Simulation summary

- Zr3TaN (Pm-3m): r2SCAN cell volume per atom 18.1 Å3/atom
- Nb$_{2}$TaMo$_{2}$ (I4/mmm, tetragonal): vdW-DF-cx computed band gap 0.00 eV
- Cs2MgI2Cl2 (I4/mmm): r2SCAN mean electronic dielectric constant ε$_{∞}$ 2.986, directionally averaged long-wavelength refractive index 1.728, optical birefringence (extraordinary minus ordinary) 0.009
- Hg$_{3}$HfTi$_{2}$N$_{6}$ (C2/m, monoclinic): PET-OMat-S (machine-learned potential) cell volume per atom 14.0 Å3/atom
- InB3As4 (P-4m2): LDA enthalpy of formation 0.14 eV/atom
- Zr$_{4}$In$_{2}$BO (P$\bar{3}$m1, trigonal): PBEsol enthalpy of formation -0.97 eV/atom
- ZrRh$_{2}$Cu (P4/mmm, tetragonal): PBEsol cell volume per atom 14.5 Å3/atom
- Pt$_{2}$CuAl (Pmmm, orthorhombic): HSE06 density of electronic states g(E) within roughly 0.2 eV on either side of the Fermi level 0.174 states/eV per atom, average v$_{F}$ 12.10 10⁵ m/s
- tetragonal zircon BiVO$_{4}$ (I4$_{1}$/amd, tetragonal), +1.6% (001) biaxial strain: HSE06 computed direct gap E$_{g}$,dir 3.916 eV
- SrFeGe (P4/nmm, tetragonal): PBEsol (remark: not the ground state) density of electronic states g(E) within roughly 0.2 eV on either side of the Fermi level 0.852 states/eV per atom, spin polarization near the Fermi level -55.74 %, G$_{VRH}$ 20.99 GPa, polycrystalline Young's modulus (Hill) 52.08 GPa, second-order elastic constant C$_{11}$ 77.82 GPa, second-order elastic constant C$_{12}$ 24.05 GPa
- CaLaAgSeTe2 (Cmcm): PET-OMat-S (machine-learned potential) (remark: without LO-TO splitting) top zone-centre optical mode 156 1/cm
- Al$_{3}$B$_{2}$As$_{5}$ (R3m, rhombohedral): PET-MAD-S 1.6 (machine-learned potential) (remark: doubtful: the k-mesh, or the interpolation on it, may be too coarse) c-axis κ$_{lat}$ at 300 K 37.88 W/m·K
- HfAlB$_{4}$ (P6/mmm, hexagonal), superlattice with a 2 + 2 repeat: r2SCAN phonon contribution to the basal-plane electrical resistivity at 300 K 10.64 μΩ-cm, c-axis electron-phonon resistivity at 300 K 16.53 μΩ-cm, dimensionless electron–phonon coupling λ$_{el}$-ph 0.381, mean free path of electrons at 300 K 15.23 nm
- MgAg$_{2}$SnSe$_{4}$ (P$\bar{4}$2m, tetragonal), -1.5% strain applied along the [001] axis: HSE06 computed band gap 0.98 eV
- Cr$_{3}$Al (Fm$\bar{3}$m, cubic), constrained to the Co$_{3}$Al lattice: SevenNet-l3i5 (machine-learned potential) (remark: without LO-TO splitting) top zone-centre optical mode 377 1/cm
- TaPd$_{2}$Al (P4/mmm, tetragonal), +2% (001) biaxial strain: PET-OMat-S (machine-learned potential) (remark: without LO-TO splitting) top zone-centre optical mode 279 1/cm
- ScHfN$_{2}$ (P4/mmm, tetragonal): PET-OMat-S (machine-learned potential) enthalpy of formation -1.97 eV/atom
- NbSiSb (P4/nmm, tetragonal): PBEsol enthalpy of formation -0.52 eV/atom
- VNb (Cmmm, orthorhombic): OFR2 computed band gap 0.00 eV
- CaMgSe$_{2}$ (P4/mmm, tetragonal): HLE17 hole eff. mass (directional harmonic avg.) 0.449 m₀
- β-KrF$_{2}$: LDA (remark: without LO-TO splitting) top zone-centre optical mode 548 1/cm
- BiSb$_{3}$S$_{6}$ (Cm, monoclinic): HSE06+D3(BJ) computed band gap 1.10 eV
- MgZnO2 (I41/amd), -2.25% biaxial strain in the (001) plane, other dimensions held: r2SCAN E$_{strain}$ 13.80 meV atom⁻¹, average in-plane stress (tensile positive) -10.87 GPa
- CsRbPb2I6 (Pmn21): PBEsol (remark: without LO-TO splitting) top zone-centre optical mode 117 1/cm
- BaB2ZrS3O3 (P1): HSE06 cell volume per atom 17.9 Å3/atom
- 8H-SiC (P6$_{3}$mc, hexagonal), +1% (0001) biaxial strain: r2SCAN unit cell dimension a 3.109 Å, c 20.10 Å, density ρ 3.166 g cm⁻³, average distance from each atom to its closest neighbor 1.890 Å, shortest bond length from Si to its first coordination sphere 1.889 Å, maximum first-shell Si–neighbour separation r$_{max}$ 1.901 Å; vs experimental value: unstrained SiC (8H, P63mc): a = 3.078, c = 20.108 Å; unstrained SiC (carborundum): density 3.17 g/cm³
- AlGaSbBi (I2$_{1}$2$_{1}$2$_{1}$, orthorhombic): LDA speed of sound (shear waves, polycrystal) 2.208 km s⁻¹, Θ$_{D}$ (elastic) 236.8 K
- In$_{7}$P$_{5}$As$_{2}$ (R3m, rhombohedral): PBEsol second-order elastic constant C$_{44}$ 26.54 GPa, polycrystalline Poisson's ratio ν (Hill average) 0.293, Vickers hardness H$_{V}$ from an empirical formula 4.557 GPa, longitudinal acoustic velocity (polycrystalline average) 4.533 km s⁻¹, speed of sound (shear waves, polycrystal) 2.451 km s⁻¹, Θ$_{D}$ (elastic) 274.3 K
- LiLaSTe (P3m1, trigonal): r2SCAN (remark: without LO-TO splitting) top zone-centre optical mode 360 1/cm
- Ti$_{2}$Co (I4/mcm, tetragonal): WC computed band gap 0.00 eV; vs experimental value: Ti2Co (Fd-3m): band gap 0 eV (a metal, no gap)
- NbTe (P$\bar{6}$m2, hexagonal): r2SCAN cell volume per atom 21.7 Å3/atom
- 1T-PtS$_{2}$, sheared by +2.25% between the [1$\bar{1}$00] and [0001] axes: vdW-DF3-opt2 (remark: doubtful: it relaxed to a cell whose proportions differ from the given one's by over 8%) frequency of the lowest Γ-point optical mode (negative values denote imaginary frequencies) 288.3 1/cm